Calculated properties

ZnSiO3 (Cm) by PBE+D3 => theoretical electronic band gap 1.10 eV
O6PbSrTi2 (I4mm) by GW (G0W0@PBE) => theoretical E_g (direct) 3.517 eV
BGaNP (P3m1) by PBE => D_calc 4.332 g/cm³, average nearest-neighbour interatomic distance 1.786 angstrom, a-axis lattice constant 3.209 angstrom, unit-cell parameter c 5.394 angstrom, avg. NN distance at the Ga site (3 neighbors) 1.984 angstrom
cubic Cl3CsHg (Pm-3m), -0.75% uniaxial strain parallel to [110] by PBE => lowest zone-centre optic mode frequency (negative when imaginary) 34.82 cm^-1
BiScAl2O6 (I-42m) by PBEsol => formation energy from the elements -2.65 eV per atom
Al2C2TiW3 (P-6m2) by AM05 (remark: doubtful: it includes the strain energy of another functional's geometry) => energy relative to the ordered P3m1 structure 18.41 meV atom⁻¹
W3MoS8 (Imm2) by TPSS => theoretical E_g (direct) 1.560 eV; vs expt.: Mo0.25W0.75S2 (alloy, P63/mmc): optical gap = 1.9 eV (1 layer, reflectance contrast at room temperature)
Ga2Ge2S5 (P-3m1) by rev-vdW-DF2 => formation energy from the elements -0.49 eV per atom
ordered Ge0.5Si0.5O2 (Cmmm) by PET-OMat-S (machine-learned potential) => B_0 230 GPa
Co2NiRuSi8 (Cm) by SevenNet-0 (machine-learned potential) (remark: doubtful: it relaxed to a cell whose proportions differ from the given one's by over 8%) => volume 13.4 Å³ per atom
AlSbP2Br2 (P2/m) by PBE => volume 24.9 Å³ per atom
LaZn (Pm-3m) by r2SCAN (remark: without LO-TO splitting) => highest Γ-point phonon frequency 117 cm^-1
ordered Mg0.25Zn0.75O (P-43m) by PBEsol (remark: doubtful: it includes the strain energy of another functional's geometry) => formation energy from the elements -1.78 eV per atom
ordered Hg0.25Zn0.75Ba0.5Ca0.5O2 (P4/mmm) by PBE => average DOS within approximately ±0.4 eV of the Fermi level 0.129 states/eV per atom
AgCuSc2 (P4mm) by PBE => average DOS within approximately ±0.2 eV of the Fermi level 1.314 states/eV per atom, ⟨v_F⟩ 1.669 10⁵ m/s
L12 FePd3 by PBE => volume 14.7 Å³ per atom